Crystal & Space group & System & Method & Remark & Result & measured \\
\hline
Ca2GaAl2 & C2/m & neutral Ca vacancy (15-fold site), 30-atom cell, from the pure elements & PBEsol & - & defect formation enthalpy ΔH$_{f}$ 2.54 eV & - \\
ordered Mg$_{0.25}$Zn$_{0.75}$S$_{0.25}$Te$_{0.75}$ & Pm, monoclinic & - & HSE06 & - & computed bandgap 1.50 eV & - \\
Cu$_{2}$Au$_{3}$Zr$_{3}$ & P-62m, hexagonal & (10-10) facet, d$_{slab}$ = 5.9 Å & PBEsol & - & E$_{vac}$ − E$_{F}$ 3.87 eV & - \\
AlSnS2 & R-3m & - & MACE-MPA-0 (machine-learned potential) & - & frequency of the lowest Γ-point optical mode (negative values denote imaginary frequencies) 38.99 1/cm & - \\
Ni$_{3}$La$_{2}$Si$_{2}$ & C2/m, monoclinic & - & PBEsol & - & cell volume per atom 17.3 Å^3/atom & Ni3La2Si2 (P21/c): volume = 18.65 Å³/atom (293 K, diffraction) \\
Ga$_{2}$ZnSr & Cmcm, orthorhombic & (001) facet, d$_{slab}$ = 6.7 Å & r2SCAN & doubtful & density of electronic states g(E) within roughly 0.2 eV on either side of the Fermi level 0.374 states/eV per atom & - \\
TaBiBa$_{2}$O$_{6}$ & R-3, rhombohedral & Be dopant on a Bi site, 1 in every 4 substituted & HSE06 & doubtful: the run may have ended in a false, metastable or unconverged electronic or spin state & computed widest DOS gap near the Fermi level E$_{F}$ 3.526 eV; computed HOMO-LUMO gap 0.000 eV; net μ$_{spin}$ per cell 0.250 μ_B; largest on-site spin moment 0.018 μ_B & TaBiBa2O6 (R-3): band gap = 3.2 eV (film, 40 nm, optical absorption) \\
RbAgInCl6 & C2 & (100) surface, 3.5 Å film & HSE06 & - & E$_{vac}$ − E$_{F}$ 6.60 eV & - \\
ZnTe & P-3m1, trigonal & neutral Zn interstitial, supercell of 36 atoms & r²SCAN+D4 & doubtful & net μ$_{spin}$ per cell 0.239 μ_B; largest on-site spin moment 0.030 μ_B & - \\
CrHf$_{2}$N$_{3}$ & P-3m1, trigonal & - & HISS & - & largest on-site spin moment 2.427 μ_B & - \\
Al$_{7}$NiCo$_{4}$Pt$_{2}$ & Pm, monoclinic & - & PBEsol & - & cell volume per atom 12.3 Å^3/atom & - \\
VB$_{3}$ & R-3m, rhombohedral & (11-20) facet, d$_{slab}$ = 5.8 Å & r²SCAN+D3(BJ) & - & density of electronic states g(E) within roughly 0.2 eV on either side of the Fermi level 0.303 states/eV per atom & - \\
Ni$_{7}$W & P-6m2, hexagonal & neutral Ni monovacancy (site 3 of 3), W-rich limit, 24-atom supercell & PBEsol & - & defect formation enthalpy ΔH$_{f}$ 1.91 eV & - \\
BaHAt & P4/nmm, tetragonal & - & PBEsol & - & single-crystal elastic constant C13 18.39 GPa; single-crystal elastic constant C33 30.91 GPa; single-crystal elastic constant C44 18.13 GPa; ν (Hill average) 0.250; longitudinal wave velocity of the polycrystalline aggregate 2.687 km/s; v$_{t}$ (polycrystal) 1.551 km/s & - \\
SrPO3F & P21/c & neutral O interstitial, 24-atom cell & LDA & - & computed widest DOS gap near the Fermi level E$_{F}$ 4.178 eV; computed HOMO-LUMO gap 4.178 eV & - \\
Nb2Ru & P-3m1 & - & vdW-DF2 & - & density of electronic states g(E) within roughly 0.2 eV on either side of the Fermi level 0.528 states/eV per atom & - \\
rhombohedral KO$_{3}$I & - & (11-20) facet, d$_{slab}$ = 6.2 Å & PBEsol+D3(BJ) & - & ionization energy 6.16 eV & - \\
ordered In$_{0.25}$Ga$_{0.75}$P$_{0.5}$As$_{0.5}$ & Cm, monoclinic & (010) facet, d$_{slab}$ = 8.0 Å & BLYP+D3 & doubtful: it includes the strain energy of another functional's geometry & surface energy 0.82 J/m² & - \\
Mo$_{2}$WTaC$_{4}$ & P3m1, trigonal & (11-20) facet, d$_{slab}$ = 5.8 Å & vdW-DF3-opt2 & - & E$_{vac}$ − E$_{F}$ 4.56 eV & - \\
Pt$_{3}$Fe & P4/mmm, tetragonal & Na dopant on a Fe site, 1 in every 8 substituted & MACE-MPA-0 (machine-learned potential) & - & substitution energy 0.43 eV & - \\
Zr$_{5}$Te$_{6}$ & P-3m1, trigonal & La dopant on a Zr site (site 1 of 4), 1 in every 15 substituted & r²SCAN+SOC & doubtful: it includes the strain energy of another functional's geometry & substitution energy -0.65 eV & - \\
C14 Mn$_{2}$Hf & - & Ti dopant on a Hf site, 1 in every 12 substituted & r2SCAN & doubtful: the cells may be in different spin or electronic states, so their differences needn't come from the stated change & substitution energy -2.65 eV & - \\
Nb$_{2}$Ta$_{3}$Hf$_{2}$C$_{7}$ & R-3m, rhombohedral & Zr dopant on a Ta site (site 1 of 2), 16.7% Zr doping & MS1 & - & density of electronic states g(E) within roughly 0.4 eV on either side of the Fermi level 0.275 states/eV per atom & - \\
Bi$_{2}$CaO$_{4}$ & Fdd2, orthorhombic & (010) facet, d$_{slab}$ = 8.9 Å & PBEsol & - & computed bandgap 2.28 eV & - \\